According to DFT (r2SCAN), GdAuGe in P-6m2 has a G of 50 GPa and an E-modulus of 128 GPa.
At the DFT (r2SCAN) level, CaCrF5 in C2/c shows a V/N of 14.1 Å³/atom. Measurements on CaCrF5 (C2/c) find a volume of 14.11 Å³/atom (diffraction).
According to DFT (r2SCAN), Gd2MnAu2 in Immm has a maximum on-site magnetic moment of 7.30 μB, a magnetization of 1.15 T, a magnitude of the spin polarization at the Fermi level of 49 % and an energy gain of the FM state over the most stable alternative spin configuration of -93 meV per magnetic atom.
According to DFT (r2SCAN), LiSc2Al3 in R-3m has a G of 57 GPa and an E-modulus of 137 GPa.
At the DFT (r2SCAN) level, Sc2Hf2Os2Cu in I4mm shows a maximum on-site magnetic moment of 0.32 μB, a magnetization of 0.00 T, a magnitude of the spin polarization at the Fermi level of 0.0 % and an energy gain of the FM state over the most stable alternative spin configuration of -1.9 meV per magnetic atom.
According to hybrid DFT (HSE06), Li5PS in P63/mmc has a theoretical E_g^dir of 3.18 eV.
At the DFT (r2SCAN) level, CsOsWO6 in Imma shows a theoretical E_g^dir of 0.87 eV.
At the DFT (r2SCAN) level, Fe2Os(CN)6 in P-31m shows a mass per unit volume of 3.71 g cm⁻³, an energy above the convex hull of competing phases of 223 meV atom⁻¹ and a cohesive energy (E_coh) of 5.94 eV/atom.
At the DFT (r2SCAN) level, TmScTeS2 in C2/m (remark: 4f moments left out) shows a magnetization M of 0.00 Bohr magnetons per atom.
According to DFT (r2SCAN), Li4MgFeN4 in Pmmn has a formation energy of -0.49 eV/atom.
At the DFT-PBE level, Na3BeICl4 in P4/nmm shows a V/N of 26.9 Å³/atom.
According to DFT (r2SCAN), CuZnMnO4 in Imma has a maximum on-site magnetic moment of 2.53 μB, a magnetization of 0.33 T and an energy gain of the FM state over the most stable alternative spin configuration of -64.9 meV per magnetic atom.
According to DFT (r2SCAN), FeRhPtCu in F-43m has a V/N of 13.3 Å³/atom.
According to r2SCAN+U, Rb2FeO(PO4) in Cc has a magnetization M of 0.00 Bohr magnetons per atom.
At the r2SCAN+U level, RbCoF4 in Cmcm shows a mass per unit volume of 3.37 g cm⁻³ and an energy above the convex hull of competing phases of 51 meV atom⁻¹.
At the DD-r2SCANH with spin-orbit coupling level, Ta3O7F in Cmm2 shows a DD-r2SCANH minimum direct gap minus fundamental gap of 0.00 eV.
At the r2SCAN+U level, vanadium monoxide (VO) in R-3m shows a magnetization of 0.00 T.
At the DD-r2SCANH with spin-orbit coupling level, CsLu3O5 in Pnma shows a theoretical band-gap energy of 6.44 eV.
At the DFT (r2SCAN) level, chromium(III) chloride (CrCl3) in P63/mcm shows a mass per unit volume of 2.59 g cm⁻³, an energy above the convex hull of competing phases of 33 meV atom⁻¹ and a cohesive energy (E_coh) of 3.34 eV/atom. Experimentally, CrCl3 (hexagonal) has a density of 2.87 g/cm³ (298 K). Experimentally, CrCl3 (phase not stated) has a cohesive energy of 3.19 eV per atom (heats of formation).
According to r2SCAN+D4, Bi2GeTe4 in R-3m has a magnetization M of 0.00 Bohr magnetons per atom.
At the DFT (r2SCAN) level, SrPbTi2O6 in R3 shows a mass per unit volume of 6.60 g cm⁻³, an energy above the convex hull of competing phases of 9 meV atom⁻¹ and a cohesive energy (E_coh) of 6.09 eV/atom.
According to r2SCAN+rVV10, Tl4HgSe3 in Ibam has a V/N of 28.6 Å³/atom.
At the hybrid DFT (HSE06) level, vesignieite (BaCu3V2O8(OH)2) in C2/m shows a theoretical band-gap energy of 3.47 eV.
At the DFT (r2SCAN) level, CdNiPt2O6 in Cmmm shows a V/N of 11.2 Å³/atom.